DFT results

Au5Ag2 (R-3m), -1.5% biaxial strain in the (0001) plane / DFT-PBE / density of states within about 0.2 eV of the Fermi level 0.277 states/eV per atom / energy relative to the unstrained cell 5.561 meV/atom / mean in-plane stress, positive in tension -3.478 GPa
TbCoGa2Al2 (#63) / DFT-PBE / volume 17 Å³/atom
YGa2 (P6/mmm) / vdW-DF-cx / volume 20 Å³/atom [expt.: volume = 21.10 Å³/atom (diffraction)]
Zn3S2Se (#156), 1.5 GPa / rSCAN / electron effective mass 0.18 m_e
AuScZn2 (Fm-3m) / PET-OMAD-S (machine-learned potential) / bulk modulus 111 GPa
Al4HfZrC5 (#160), -2% (11-20) biaxial strain / DFT-PBE / density of states within about 0.4 eV of the Fermi level 0.155 states/eV per atom / energy relative to the unstrained cell 12.40 meV/atom / mean in-plane stress, positive in tension -8.504 GPa
BaCaNI (#25) / DFT-PBE / volume 35 Å³/atom
SnGeCS (#160), 4 GPa / DFT-PBEsol / change in volume -5.211 %
Ga2AlSb3 (#44), 4.5 GPa / PET-MAD-S 1.6+D3(BJ) (machine-learned potential) / lowest optical phonon at the zone centre (negative if imaginary) 51.00 cm⁻¹
B2 W0.5Mo0.5 / RPBE (remark: without LO-TO splitting) / highest zone-center phonon 178 cm-1
γ-TiCu (P4/nmm), at 5 GPa / PW91 / calculated band gap 0.0 eV
SiC (#166) / AM05 / calculated smallest direct gap 1.767 eV [expt.: SiC (3C, F-43m): smallest direct gap = 6.0 eV (298 K)]
hexagonal BN, under uniaxial strain of +2.4% in the [11-20] direction, other dimensions fixed / rev-vdW-DF2 / mean distance to the nearest neighbour 1.455 Å / shortest distance from B to its first shell of neighbours 1.455 Å / longest distance from B to its first shell of neighbours 1.472 Å
face-centered cubic Pd / SCAN / volume 15 Å³/atom [expt.: volume = 14.71 Å³/atom (diffraction)]
ordered In0.25Ga0.75S (#156), in the unit cell of InGa3Se4 / r2SCAN+D3(BJ) / electron effective mass 0.21 m_e
CaHfO3 (#221), in the unit cell of CaTiO3 / DFT-r2SCAN / calculated smallest direct gap 4.287 eV